DFT results

PdCrO2 in C2/m, #12, +3% uniaxial strain parallel to [010] | revPBE | net magnetization: 0.00 μB per atom
MoFe2B4 in Immm, #71, -1.5% uniaxial strain parallel to [010] | r²SCAN | net magnetization: 0.29 μB per atom
Ti2MoFe in P2/m, #10 | GGA-PBE | net magnetization: 0.10 μB per atom
LuFe2O4 in C2/m, #12 | PW91 | net magnetization: 0.00 μB per atom [measured: LuFe2O4 (R-3m): net moment = 0.414 μB/atom (a saturated moment, from the magnetisation)]
Sr2Mn2O5 in Pbam, -1.5% biaxial strain in the (010) plane | PBE+U (remark: not the ground state) | net magnetization: 0.89 μB per atom
L12 FeNi3 in Pm-3m | WC | net magnetization: 1.20 μB per atom [measured: saturation moment per atom = 1.22 μB (single crystal, 300 K, atomically ordered, volume magnetization)]
CaPbCrNbO6 in F-43m, #216 | PBE+U | net magnetization: 0.30 μB per atom
KEuAu2As2 in P-3m1, #164 | GGA-PBE | net magnetization: 1.14 μB per atom
LiCo2Pb6 in P4/mbm, #127 | GGA-PBE | net magnetization: 0.27 μB per atom
Ba2TiRuO6 in P4/mmm, #123, -1% biaxial strain parallel to (001) | r²SCAN | net magnetization: 0.20 μB per atom
Co2Pd in P-3m1, #164, -1.5% uniaxial strain parallel to [0001] | GGA-PBEsol | net magnetization: 1.27 μB per atom
MnPtGa in P63/mmc | GGA-PBEsol | net magnetization: 1.13 μB per atom [measured: saturation moment per atom = 0.8767 μB (Ni2In type, powder, 4 K, VSM magnetometry)]